AlTlO2 [Ima2] by hybrid DFT (HSE06) → volume 15 Å³ per atom [experiment: AlTlO2 (R-3m): volume 14.90 Å³/atom (diffraction)]
CsBaAs [P4/nmm] by r2SCAN+rVV10 → volume 44 Å³ per atom
Cu13Y2Sr2 [R-3m] by DFT (PBE) → net moment 0.0 μB per atom
natisite-type TiNa2GeO5 by DFT (r2SCAN) → energy of formation -2.4 eV per atom
Na2TiTeO6 [P-31c] by hybrid DFT (HSE06) → computed least direct gap 4.21 eV
+0.32%-strained Si with Ga concentration 3×10¹³ cm⁻³ by VASP (PBEsol) → binding energy 42.9 meV, freeze-out temperature 54.7 K
isolated zirconium in 2-nm-thick HfO2 atop 1.25-nm-thick SiO2 by HSE06 trap levels in multiphonon rate equations with Poisson's equation → log10 of the threshold drift in mV -0.874
Cu2ErP2 [P-3m1] by DFT (r2SCAN) → volume 16 Å³ per atom
CuLi2O2 [Immm] by DFT (r2SCAN) → largest atomic moment 0.63 μB [experiment: ordered moment 0.96 μB (orthorhombic Immm, for Cu, powder neutron diffraction)]
rock-salt LaN(100) surface by r2SCAN+rVV10 → ionization potential 3.0 eV
PtCa(110) surface [Pm-3m] by r2SCAN+rVV10 → work function 3.4 eV
NiCuCa2N2 [P42/mnm] by DFT (r2SCAN) → energy of formation -0.7 eV per atom
SnP2O7 [P63/m] by DFT (r2SCAN) → net moment 0.0 μB per atom
La7Te8 [Fm-3m] by r2SCAN+rVV10 → energy of formation -1.8 eV per atom
Be3HCO3(OH) [P1] by DD-r2SCANH → excess of the least direct gap over the band gap by DD-r2SCANH 0.00 eV
Tl2NaPO4 [P21/m] by DFT (r2SCAN) → energy of formation -1.9 eV per atom
Co4ErB4 [P42/nmc] by DFT (r2SCAN) → density 8.69 g/cm³, energy above competing phases -16 meV/atom, states at Fermi level 0.35 per eV per atom
Cd3I2 [P-3m1] by r2SCAN+rVV10 → net moment 0.0 μB per atom
Mg2ZnO3 [Immm] by DFT (r2SCAN) → bulk modulus 175 GPa
H/Si4/H slab with sheet electron concentration n_s = 4.5×10¹² cm⁻² by our DFT code (LDA, charged gate) → Stark shift of the gap -26 meV, gate voltage 0.827 V, capacitance-equivalent thickness 1.84 nm
ZrAsTe [Immm] by r2SCAN+rVV10 → volume 23 Å³ per atom
Sn2InRh2 [P-3m1] by DFT (r2SCAN) → volume 19 Å³ per atom
TiLi2F6 [P-31m] by hybrid DFT (HSE06) → computed least direct gap 6.98 eV
Re2PaBC [Cmcm] by the learned potential PET-MAD, at its own relaxed structure and not DFT's → volume in a learned potential, at its own relaxed structure 13.90 Å³ per atom, formation energy in a learned potential, at its own relaxed structures -0.407 eV per atom, energy above rivals in a learned potential, at its own relaxed structures 142 meV per atom